Simulation summary

HSE06+D3 run on Sb2O3 (space group Pnma) finished: computed direct band gap = 3.95 eV, computed E_g (with SOC) = 3.82 eV, density = 5.83 g/cm3, formation energy with respect to competing phases = 21 meV per atom [measured: Sb2O3 (Fd-3m): optical gap 4.0 eV (roughly, for indirect transitions, at an unstated temperature, by optical measurements); Sb2O3 (Pccn): optical gap 3.32 eV (taking the transition as direct, at an unstated temperature, by diffuse reflectance, on a powder); Sb2O3 (phase not stated): density 5.75 g/cm³ (specific gravity of pigment)]
HSE06 run on SnSi2N4 (space group R-3) finished: computed direct band gap = 4.12 eV, computed E_g (with SOC) = 4.01 eV, density = 4.53 g/cm3, formation energy with respect to competing phases = 113 meV per atom
HSE06 run on BaSnF4 (space group P4/nmm) finished: computed direct band gap = 4.52 eV
r2SCAN run on lithium calcium erbium oxide (LiCa3ErO5) (space group I-4) (remark: 4f levels left out) finished: computed direct band gap = 4.49 eV
HSE06 run on potassium zinc zirconium sulfide (K2Zn2ZrS5) (space group C2/m) finished: computed direct band gap = 1.53 eV, computed E_g (with SOC) = 1.50 eV
HSE06 run on antifluorite Rb2O finished: computed direct band gap = 3.50 eV, computed E_g (with SOC) = 2.77 eV
HSE06 run on Rb2TeO2F4 (space group I4/mmm) finished: computed direct band gap = 5.31 eV, computed E_g (with SOC) = 5.31 eV
HSE06 run on lutetium indium oxide (LuIn3O6) (space group I212121) finished: computed direct band gap = 3.13 eV, computed E_g (with SOC) = 3.13 eV
HSE06 run on LaSF (space group P63/mmc) finished: computed direct band gap = 4.20 eV [measured: LaSF (P4/nmm): optical gap 2.8 eV (at an unstated temperature)]
HSE06 run on zinc beryllium telluride (Zn3BeTe4) (space group P3m1) finished: computed direct band gap = 2.58 eV
HSE06 run on Ca2BeGeSiO7 (space group P21) finished: computed direct band gap = 6.42 eV
HSE06 run on double perovskite Ba2ScTaO6 finished: computed direct band gap = 4.68 eV [measured: band gap 4.66 eV (powder, diffuse reflectance)]
HSE06 run on NaCaSbO4 (space group P4122) finished: computed direct band gap = 4.47 eV, computed E_g (with SOC) = 4.48 eV
HSE06 run on lanthanum iron oxide (La3FeO6) (space group Cmc21) finished: computed direct band gap = 4.78 eV, density = 5.98 g/cm3, formation energy with respect to competing phases = -5 meV per atom
HSE06 run on AlSbO4 (space group Cmmm) finished: computed direct band gap = 3.82 eV, computed E_g (with SOC) = 3.82 eV
HSE06 run on Zn4TiGe2SiN8 (space group P1) finished: computed direct band gap = 4.09 eV